compound, symmetry, case, theory, remark, atomic volume [Å³/atom], expt.
Pb6SeS5, C2/m, +0.75% biaxial strain in the (010) plane, PET-OMat-S (machine-learned potential), -, 27.8, -
PtAgCuAl, Pmmm, -1% uniaxial strain along [010], r2SCAN meta-GGA, -, 14.4, -
3R-MoSSe, -, -1% biaxial strain in the (0001) plane, PBE+D3(BJ), -, 18.1, -
monoclinic GaLuO₃, Cm, -, MACE-MPA-0+D3(BJ) (machine-learned potential), "doubtful: the cells may differ in a second way, such as a distortion that only some of them made, so their differences needn't come from the stated change", 11.4, -
6H-silicon carbide, -, started as P63mc, Tersoff (force field), -, 10.1, "volume 10.36 Å³/atom (6-layer polytype, diffraction)"
Sc3AlN4, Pmmm, -0.75% biaxial strain in the (100) plane, MACE-MPA-0 (machine-learned potential), -, 10.7, -
TiO2(B), C2/m, +1% uniaxial strain along [010], Buckingham (force field), -, 12.0, unstrained TiO2 (P42/mnm): volume 10.41 Å³/atom (diffraction)
orthorhombic CGePbSn, Pmm2, -, DFT (PBEsol), -, 23.1, -